Task: estimate the DFT (PBEsol) result for TiIrSi2 (No. 11).
Answer: volume 14.0 Å³ per atom

Task: estimate the DFT (PBEsol) result for the (11-20) surface plane of CdCuS2 (No. 156) (3.8 Å film).
Answer: density of states within about 0.2 eV of the Fermi level 0.562 states/eV per atom

Task: estimate the SCAN result for a 2D sheet of BN (No. 187) (1 layer).
Answer: ionization energy 6.07 eV

Task: estimate the r2SCAN meta-GGA result for HfTaC2 (No. 8).
Answer: lattice constant a 16.69 Å, lattice constant b 3.212 Å, lattice constant c 5.565 Å and β of the conventional cell 109.4 °

Task: estimate the PBE+D3(BJ) result for a 2D sheet of Ta2ZnS4 (No. 164) (2 layers).
Answer: work function 5.29 eV

Q: What does PET-MAD-S 1.6 (machine-learned potential) give for TiV2H4 (No. 88)?
A: The elastic constant C44 is 45.57 GPa, the highest zone-centre vibration of the computed cell is 1452 cm⁻¹, the Poisson's ratio (Hill average) is 0.352, the longitudinal speed of sound in a polycrystal is 6.487 km/s, the transverse speed of sound in a polycrystal is 3.103 km/s and the elastic Debye temperature is 533.7 K.

Task: estimate the DFT (PBE) result for tetragonal SrTiO3 (I4/mcm).
Answer: calculated band gap 1.78 eV
In the lab, SrTiO3 (I4/mcm) shows a band gap of 3.22 eV (perovskite, single crystal, 8 K, photoluminescence).

Task: estimate the DFT-LDA result for the (001) surface plane of ScGe (No. 63) (9.3 Å film) (remark: doubtful: it includes the strain energy of another functional's geometry).
Answer: surface energy 1.56 J/m²

Task: estimate the optB88-vdW result for a 2D sheet of Sb2S3 (No. 166) (1 layer) (remark: doubtful: it includes the strain energy of another functional's geometry).
Answer: formation energy -0.30 eV per atom

Task: estimate the DFT (PBEsol) result for LaLu3Zr4O14 (R-3m) (remark: doubtful).
Answer: hole mass (harmonic mean over directions) 1.316 m_e

Task: estimate the MACE-MPA-0 (machine-learned potential) result for brookite TiO2 (No. 61).
Answer: volume 11.1 Å³ per atom
Measurements on it find a volume of 10.72 Å³/atom (diffraction).

Task: estimate the HSE06 hybrid DFT result for the (11-20) surface of Pb3S2Se (P-3m1) (4.2 Å film).
Answer: electron affinity 2.91 eV

Task: estimate the DFT (PBE) result for MgAg2 (No. 63) (remark: doubtful: it includes the strain energy of another functional's geometry).
Answer: formation energy -0.16 eV per atom

Q: What does DFT (PBEsol) give for the Si_Ti^{×} defect in TiSiC2 (No. 160) (under -1% of biaxial strain in the (0001) plane (on the ordered crystal's own axes), 64-atom cell)?
A: The mean outward shift of the defect site's first shell of neighbours is -0.103 Å and the largest shift of a host atom is 0.138 Å.

Q: What does SevenNet-l3i5 (machine-learned potential) give for the Si_Sb defect (next to 1 Ga and 3 In) in In2Ga3As3Sb2 (No. 1) (1 in 6)?
A: The substitution energy is 0.39 eV.

Task: estimate the HSEsol result for Cl substituting for O (6-fold site) in Sr2NiWO6 (I4/m) (1 in 18) (remark: doubtful).
Answer: calculated widest gap near the Fermi level 2.849 eV, calculated gap between filled and empty levels 0.000 eV, net spin moment of the cell 5 μB and largest spin moment on one atom 1.711 μB
Experiment gives undoped Sr2NiWO6 (I4/m) a band gap of 3.3 eV (powder, UV-vis diffuse reflectance).

Task: estimate the RPBE result for AlGaN2 (No. 31) (remark: doubtful: it includes the strain energy of another functional's geometry).
Answer: formation energy -0.79 eV per atom

Task: estimate the MACE-MPA-0 (machine-learned potential) result for LuNbO4 (No. 13).
Answer: formation energy -3.30 eV per atom

Task: estimate the DFT (PBE) result for Ta3NbC4 (No. 221).
Answer: bulk modulus 319 GPa

Q: What does r2SCAN meta-GGA give for the (100) surface of YSc2InN4 (I4/mmm) (7.0 Å film)?
A: The surface energy is 1.12 J/m².

Q: What does DFT (PBEsol) give for a slab cut parallel to the (111) plane of Nb3Sn (about 7 Å thick, with Zn for the outermost Sn)?
A: The mean distance to the nearest neighbour is 2.829 Å, the height between the outermost atoms is 4.804 Å and the distance from a replaced site to the nearest atom of the rest of the film is 2.944 Å.

Task: estimate the PET-OMat-S (machine-learned potential) result for TaCo2Cu (P3m1).
Answer: formation energy 0.25 eV per atom

Q: What does revPBE+D3(BJ) give for Ca3Ga8 (Immm)?
A: The density of states within about 0.4 eV of the Fermi level is 0.353 states/eV per atom.

Task: estimate the PBE0@PBE result for the (001) surface plane of B1 NaCl (11.2 Å film).
Answer: ionization energy 8.12 eV
Measurements on NaCl (Fm-3m) find an ionisation energy of 8.54 eV (photoelectric threshold).